Compound  Space group  System  Method  Result  expt.
tetragonal In₃AgP₂Te₂  P4̄m2  -  r2SCAN+rVV10  crystal density 5.47 g/cm^3; decomposition energy (negative if stable) 25 meV atom⁻¹; cohesive energy (E_coh) 3.22 eV per atom  -
Li5Fe5Cr2O12  C2  -  HSE06, on the structure from r2SCAN+U  ε∞ 5.25  -
orthorhombic SnCu₂Se₂S  Cmc2₁  -  r²SCAN  magnetic moment 0.00 μB/atom  -
monoclinic Ca₂P₆O₁₇  P2₁  -  r²SCAN  volume per atom 12.6 Å3/atom  -
monoclinic Sc₄Y₃LaO₁₂  Pm  -  HSE  magnetic moment 0.00 μB/atom  -
orthorhombic WZr₃N₆  Iba2  -  r2SCAN+rVV10  formation energy per atom -1.45 eV per atom  -
orthorhombic CdMg₂Te₃  Imm2  temperature: 600, bands: hse06, carriers: electrons, doping: 19  AMSET without the carriers' screening of phonons (r2SCAN's bands fitted to HSE06's, with spin-orbit coupling)  AMSET-calculated electron mobility μe at 600 K 94 cm²/Vs; AMSET electron mobility along the second-best axis at 600 K 91 cm²/Vs; fraction of electron scattering due to polar phonons in the pure crystal at 600 K 96 %; intrinsic electron–polar-phonon scattering rate at 600 K 98.0 per ps; AMSET carrier mobility at an n-type doping level of 10¹⁹ cm⁻³ and T = 600 K 72 cm²/Vs; electrical conductivity at an electron concentration of 10¹⁹ cm⁻³ and 600 K (AMSET) 116 S/cm  -
orthorhombic Bi₂SeS₂  Pnma  temperature: 600, bands: hse06, carriers: electrons, doping: 19  strained cells' levels (r2SCAN, without spin-orbit coupling)  deformation potential constant E1 for electrons 1.8 eV  -
B2 iron rhodium  -  -  r²SCAN  shear modulus G 86 GPa; Young's modulus E 229 GPa  Young's modulus 170 GPa (measured Young's modulus)
SrAg2GeS4  I222  (011) surface  r²SCAN  surface energy 0.45 J/m2  -
B8 barium oxide  -  -  Boltzmann equation in r2SCAN  fraction of the phonon thermal conductivity carried by interband tunneling at 300 K (r2SCAN BTE) 4.22 %; lattice thermal conductivity anisotropy ratio κ_max/κ_min at 300 K (BTE, r2SCAN) 1.18; lowest directional κL at 300 K (r2SCAN, phonon BTE) 4.23 W/m-K; average frequency-normalised phonon linewidth at 300 K (Boltzmann transport, r2SCAN) 4.20 %; average κL (r2SCAN, 300 K) 4.48 W/m-K  BaO (Fm-3m): thermal conductivity 3 W/(m K) (ceramic, 298 K)
tetragonal Cd₃Cu  P4₂/mnm  -  r²SCAN  shear modulus G 29 GPa; Young's modulus E 76 GPa  -
AgGaTe2  I-42d  temperature: 300  Boltzmann equation in PBEsol  average phonon thermal conductivity at 300 K from Boltzmann transport with the PBEsol functional 2.47 W/m-K; lowest directional κL at 300 K from the PBEsol phonon Boltzmann transport equation 2.46 W/m-K; ratio of highest to lowest directional lattice thermal conductivity at 300 K from the Boltzmann transport equation with PBEsol 1.00; average fractional linewidth Γ/ω at T = 300 K from the phonon BTE with PBEsol force constants 2.63 %; relative contribution of phonon coherences to the lattice thermal conductivity at 300 K (BTE, PBEsol) 3.47 %  thermal conductivity 1.7 W/(m K) (polycrystal, 300 K)
BaCu2GeS4  P3121  -  r2SCAN+rVV10  volume per atom 21.3 Å3/atom  BaCu2GeS4 (P31): volume 21.65 Å³/atom (diffraction)
tetragonal CrFeTeO₆  P4̄2₁m  temperature: 300  Boltzmann equation in r2SCAN  average frequency-normalised phonon linewidth at 300 K (Boltzmann transport, r2SCAN) 1.00 %; fraction of the phonon thermal conductivity carried by interband tunneling at 300 K (r2SCAN BTE) 1.92 %  -
Zr5Ge2Sb2  Cmce  -  r2SCAN+rVV10  formation energy per atom -0.92 eV per atom  -
σ-nickel pyrophosphate  P2₁/c  -  r2SCAN+U  calculated smallest direct gap 4.26 eV  -
orthorhombic AlLa₂Te  Cmcm  temperature: 300, mass of: Al, mass: 128.0  Boltzmann equation in r2SCAN, with Al's mass set to 128  mean relative phonon linewidth at 300 K (BTE, r2SCAN, one element's mass changed) 1.00 %; coherence fraction κC/(κP + κC) at 300 K from r2SCAN BTE calculations with one element's mass modified 2.00 %; 4-phonon to total scattering rate ratio τ_4ph⁻¹/τ_tot⁻¹ for heat-carrying modes with one element's mass rescaled (phonon BTE, r2SCAN, 300 K) 15.0 %; mean free path above which phonons carry half of the heat at 300 K (Boltzmann transport equation, r²SCAN, altered mass for one element) 26.5 nm  -
orthorhombic InCuSeS  I2₁2₁2₁  -  r2SCAN with the gap of HSE06, with independent particles  largest principal refractive index at 1310 nm 3.01  -
rhombohedral CaNi₃C₄O₁₂  R32  -  Meep, on r2SCAN+U with the gap of HSE06  wire grid polariser extinction ratio (ER) at 193 nm 8.5 dB; wire-grid pass-axis transmission (193 nm) 59 %  -
rhombohedral SnAu₂Ag₃  R32  -  r²SCAN  incompressibility 108 GPa  -
orthorhombic Sc₂SiSe  Cmcm  -  anisotropic Eliashberg theory in r2SCAN  Tc (anisotropic Eliashberg, r2SCAN, any SOC correction included) 0.0 K  -
BiSnTe3  R3m  -  Eliashberg theory (on r2SCAN's linear response, with PBEsol's spin-orbit correction)  r2SCAN electronic specific heat coefficient γ, including any spin-orbit correction 12.80 mJ/(mol K²); Tc (anisotropic Eliashberg, r2SCAN, any SOC correction included) 3.2 K; electron-phonon coupling constant λ 0.88; isotropic Eliashberg Tc 3.1 K; relative width of the superconducting gap distribution on the Fermi surface in r2SCAN, with any spin-orbit coupling correction 23 %; London magnetic penetration depth of the defect-free crystal (r2SCAN plus any SOC correction) 107 nm  -
zinc-blende GaSb  F-43m  -  r2SCAN+rVV10  lattice contribution to the thermal conductivity along a at 300 K (Boltzmann transport, r2SCAN functional) 37.86 W/m-K; BTE-calculated b-direction phonon thermal conductivity κph at 300 K in r2SCAN 37.86 W/m-K; r2SCAN BTE lattice thermal conductivity along c at 300 K 37.86 W/m-K; r2SCAN BTE mean free path Λ50 at 50% thermal conductivity accumulation at 300 K 487.6 nm; direction-averaged phonon thermal conductivity of the isotopically pure crystal at 300 K from the Boltzmann transport equation with r2SCAN 38.83 W/m-K; relative weight of four-phonon processes in the scattering of heat-conducting phonons at 300 K (r2SCAN Boltzmann transport) 22.0 %  thermal conductivity 0.33 W/(cm K) (cubic, 300 K), thermal conductivity 0.35 W/(cm K) (zincblende, 300 K)
hexagonal PbTb₂N(101̄2) slab  P6₃/mmc  -  r²SCAN  work function 3.07 eV  -
Tc2Al  I4/mmm  (103) surface  r²SCAN  work function 4.88 eV  -
orthorhombic Ga₆Ba₅O₁₄  Cmc2₁  -  an optimally tuned hybrid (PBE-based)  SR exact-exchange weight from optimal tuning 26.5 %; ⟨r²⟩ − ⟨r⟩² of the Wannier function used for tuning 1.38 Å²  -
monoclinic yttrium calcium oxyborate  Cm  -  a fit to the RPA's screening (on r2SCAN's bands)  screening parameter μ 1.43 Å⁻¹  -
FeTa4S8  P63/mmc  -  r2SCAN+rVV10  maximum atomic magnetic moment μ_max 3.18 μ_B; saturation magnetic polarisation Js 0.17 T; abs(P(EF)) 5 %; lowest energy among non-FM spin configurations, referenced to FM 9 meV per magnetic atom  -
orthorhombic GaNdBaO₄  P2₁2₁2₁  -  r2SCAN+rVV10  incompressibility 113 GPa  -
orthorhombic NaYSe₂O₆  Pna2₁  -  DD-r2SCANH with spin-orbit coupling  excess of the smallest direct bandgap over the fundamental bandgap at the DD-r2SCANH level 0.01 eV  -
cubic CdZr₃O  Pm3̄m  -  r²SCAN  width of the photon-energy range with indefinite permittivity 0.00 eV; CIELAB chroma 6; L* 75.7; CIE a* 0.00; colour coordinate b* -6; plasma energy (minimum over polarisation directions) 3.26 eV  -